First-principles data

| formula | space group | system | experiment | method | remark | result |
|---|---|---|---|---|---|---|
| InAlPAs | P3m1 | neutral Al-on-P antisite defect (next to 3 Al and 1 In), supercell size: 36 atoms | - | HSE06 hybrid DFT | doubtful: the moment doesn't fit the electron count, so bands are partly filled on this k-mesh | calculated largest spacing between adjacent energy levels near the Fermi level 1.042 eV; calculated HOMO-LUMO gap 0.000 eV; net magnetic moment of the simulation cell (spin only) 1 μB; highest spin moment of any atom 0.165 μB |
| ordered Ga0.6Al0.4P | Cm | - | - | HSE06@PBE | - | calculated E_g^dir 2.759 eV |
| rock-salt BaSe | Fm-3m | (110) surface, 14.1 Å film | bulk BaSe (NaCl type, Fm-3m): smallest direct gap 3.66 eV (single crystal, 2 K, direct gap at X point) | HSE06@PBE | - | calculated E_g^dir 2.674 eV |
| HfPtSe3Te | Pm | nanosheet, 1 ML | - | PBE+D3(BJ) | doubtful | work function φ 4.5 eV |
| ordered W0.25Mo0.75N | P-6m2 | O on the N site (next to 3 Mo and 3 W), substituted fraction x = 1/16 | - | DFT (PBE) | doubtful: it includes the strain energy of another functional's geometry | substitutional energy 0.0 eV |
| Si2CGe | Pmn2_1 | neutral Si-on-C antisite defect, relative to the pure elements, supercell of 32 atoms | - | DFT (PBE) | - | energy of formation 0.3 eV |
| NiZnSe2 | R-3m | - | - | DFT (PBE) | - | bulk elastic modulus 83 GPa |
| rock-salt SrS (0 0 1) surface | - | 8.9 Å thick layer | - | DFT-LDA | - | average nearest-neighbor distance 2.928 Å; extent of the slab's atomic coordinates along the surface normal 5.905 Å; shortest interatomic distance 2.904 Å |
| Zn3O2S (1 0 0) surface | Imm2 | 3.5 Å thick layer | - | HSE06@PBE | - | calculated energy band gap 4.1 eV |
| Al3S4 | I4_1/amd | - | - | DFT (PBEsol) | - | density of electronic states g(E) within roughly 0.4 eV on either side of the Fermi level 0.233 states/eV per atom |
| Ta2C (0 0 1) surface | Pbcn | 10.7 Å thick layer | - | DFT (PBEsol) | - | γ_surf 3.9 J/m2 |
| ordered Ge0.75Si0.25 (11-20) surface | R3m | hydrogen-terminated film, 7.9 Å thick | - | MS2 | - | IP 4.7 eV |
| ordered Sn0.2Si0.8 | C2 | - | - | PET-OMAD-S (machine-learned potential) | - | maximum zone-centre vibrational frequency of the computational cell 481.9 cm⁻¹ |
| Ta2Nb2C3 (11-20) surface | R3m | 4.7 Å thick layer | - | r2SCAN meta-GGA | - | work function φ 3.8 eV |
| Sb2S3 | R-3m | Pb on the Sb site, doped with 25% lead and biaxially strained by -0.5% in the (0001) plane | - | PBE+D3(BJ) | - | calculated HOMO-LUMO gap 0.000 eV |
| ordered NiGe0.5Si0.5 | P2_1/m | - | - | SevenNet-0 (machine-learned potential) | - | bulk elastic modulus 147 GPa |
| rock-salt AlN (1 1 0) surface | - | 10.0 Å thick layer | - | r2SCAN meta-GGA | - | average nearest-neighbor distance 1.957 Å; extent of the slab's atomic coordinates along the surface normal 8.475 Å; shortest interatomic distance 1.916 Å |
| ScInSi2O7 | C2 | - | - | DFT (PBEsol) | - | Voigt–Reuss–Hill shear modulus 66.89 GPa; Young's modulus (Voigt–Reuss–Hill average) 176.6 GPa |
| ordered PtS0.5Se1.5 | P3m1 | Cl on the S site, substituted fraction x = 1/4 | - | PBE+D3(BJ) | - | lattice parameter along the a axis 3.731 Å; lattice parameter c 9.675 Å; doped-site bond distance d_avg, averaged over the 3 nearest neighbours 2.593 Å; relative change in mean atomic volume 1.795 % |
| In2Ga2AlAs5 | Cm | - | - | PET-OMat-S (machine-learned potential) | - | lowest zone-centre optic mode frequency (negative when imaginary) 46.70 cm⁻¹ |
| HfPdSi (0 0 1) surface | Pnma | 7.6 Å thick layer | - | DFT (PBE) | - | γ_surf 2.3 J/m2 |
| MoRuN2 | P63/mmc | neutral N vacancy, 32-atom cell | - | r2SCAN meta-GGA | - | mean radial shift ⟨Δr⟩ of the defect's first neighbours (negative if inward) -0.039 Å; largest host-atom relaxation distance 0.182 Å |
| ZrCl4 | P2/c | - | volume 27.82 Å³/atom (diffraction) | DFT-LDA | - | volume 24 Å^3/atom |
| BaMn2Sb2 | I4/mmm | - | - | TPSS | - | calculated HOMO-LUMO gap 0.060 eV |
| NbWMo2S8 | Pmm2 | neutral Li interstitial, 24-atom cell | - | rev-vdW-DF2 | doubtful: the cells may differ in a second way, such as a distortion that only some of them made, so their differences needn't come from the stated change | density of electronic states g(E) within roughly 0.4 eV on either side of the Fermi level 0.182 states/eV per atom |
| Mg2TiGeO6 | R3 | neutral Mg-on-Ge antisite defect, supercell size: 40 atoms | - | DFT (PBEsol) | - | net magnetic moment of the simulation cell (spin only) 1.999 μB; highest spin moment of any atom 0.208 μB |
| PbB2C2 | I4/mcm | - | - | DFT (PBEsol) | - | volume 12 Å^3/atom |
| PdIn | Pm-3m | (110) surface, 11.5 Å film | - | DFT (PBEsol) | - | γ_surf 0.9 J/m2 |
| ReSTe | F-43m | - | - | DFT-LDA | doubtful: it includes the strain energy of another functional's geometry | heat of formation -0.5 eV/atom |
| In4PAs2Sb | Amm2 | - | - | DFT (PBE) | - | calculated HOMO-LUMO gap 0.000 eV |
| ordered Mg0.5Zn0.5Se | - | (11-20) slab, ~8 Å thick ({110} of the parent cubic lattice), outermost Se replaced by O | - | HSE06+D3(BJ)-ATM | - | IP 6.0 eV |
| RbKTc2O8 | I-4 | - | - | WC | doubtful: it includes the strain energy of another functional's geometry | heat of formation -1.7 eV/atom |